First-principles data

| compound | space group | system | method | remark | maximum zone-center phonon frequency (no LO-TO splitting) [cm^-1] | experiment |
|---|---|---|---|---|---|---|
| trigonal Te | P3121 | +2% biaxial strain in the (0001) plane | PBEsol+D3(BJ) | without LO-TO splitting | 129 | unstrained Te (trigonal, P3121): highest zone-centre phonon 140 cm⁻¹ (300 K, Raman scattering) |
| monoclinic Ge₃Si | #12 | -2% isotropic strain within the (001) plane | PET-MAD-S 1.6 (machine-learned potential) | without LO-TO splitting | 483 | - |
| TiTa2Al9 | Fmmm | +1.5% biaxial strain in the (001) plane, other dimensions held | EAM (force field) | without LO-TO splitting | 299 | - |
| monoclinic ThZr₂O₆ | #12 | fixed ThTi₂O₆ cell | r2SCAN meta-GGA | without LO-TO splitting | 807 | - |
| monoclinic Ti₂SiN₄ | #9 | - | PET-OMat-S (machine-learned potential) | doubtful: it relaxed to a cell whose proportions differ from the given one's by over 8%; without LO-TO splitting | 814 | - |
| monoclinic Na₂SnCSbO₇ | #11 | - | MACE-MPA-0 (machine-learned potential) | without LO-TO splitting | 1552 | - |
| cubic Ni₃Al (trinickel aluminide) | #225 | at 12 gigapascals | MACE-MPA-0 (machine-learned potential) | without LO-TO splitting | 343 | - |
| purple plague (Al₂Au) | #225 | - | PET-OMat-S (machine-learned potential) | without LO-TO splitting | 231 | - |
| trigonal ZrSiC₂ | #156 | - | GGA-PBE | without LO-TO splitting | 828 | - |
| tetragonal Zn₂SSe | #115 | - | r2SCAN meta-GGA | without LO-TO splitting | 286 | - |
| cubic WAu | #221 | - | r2SCAN meta-GGA | without LO-TO splitting | 95 | - |
| trigonal Ge₅Si | #156 | at 1 gigapascals | GGA-PBE | without LO-TO splitting | 385 | - |
| rhombohedral Zn₂GaAl₃O₈ | #166 | - | GGA-PBEsol | without LO-TO splitting | 735 | - |
| orthorhombic Pb₂SnSSe₂ | #71 | - | PET-OMat-S (machine-learned potential) | without LO-TO splitting | 174 | - |
| rhombohedral AuCuSn₂ | #146 | - | PET-OMAD-S (machine-learned potential) | without LO-TO splitting | 213 | - |
| YAlN2 | C2/m | - | PET-MAD-S 1.6 (machine-learned potential) | without LO-TO splitting | 735 | - |